DFT results

## Cs2TiBr5I (I4mm, #107), -0.5% (110) biaxial strain
r²SCAN results
average volume per atom: 36.8 Å3/atom

## PbHgS2 (Pmn21), at 1 GPa
GGA-PBEsol results
average volume per atom: 24.9 Å3/atom

## InVO4 (Pnc2, #30)
PET-MAD-S 1.6 (machine-learned potential) results
average volume per atom: 11.4 Å3/atom
experiment: InVO4 (Cmcm): volume 13.53 Å³/atom (diffraction)

## Cu3Au-type Pt3In, ε_[001] = +2.4%, uniaxial
PET-OMat-S (machine-learned potential) results
E_strain: 3.050 meV per atom
σ (uniaxial, tension positive): 2.607 GPa

## ZrAuAg (I4mm)
mBEEF results
average volume per atom: 18.5 Å3/atom

## CaRuN (P42/mmc, #131)
HSE results
heat of formation: -0.42 eV atom⁻¹

## AuPbBi (F-43m)
PET-OMAD-S (machine-learned potential) results
highest Γ-point phonon frequency of the simulation cell: 100.8 cm⁻¹

## RbOsF6 (R-3, #148)
MS0 results
highest spin moment of any atom: 2.262 μ_B

## Pt5Mg (P4/mmm, #123), cell parameters taken from Pt5Ag
HSE12 results
electronic density of states near the Fermi level (within about 0.2 eV): 0.750 states/eV per atom

## Mg3ZnO4 (P-6m2, #187), ε_[11-20] = +3%, uniaxial
HSE results
calculated electronic band gap: 4.08 eV

## Sn6Si5Ge (Cm)
GFN1-xTB (tight binding) results
average volume per atom: 27.2 Å3/atom

## YHfB4 (P6/mmm, #191), (2,2) superlattice
r²SCAN results
electronic density of states near the Fermi level (within about 0.4 eV): 0.208 states/eV per atom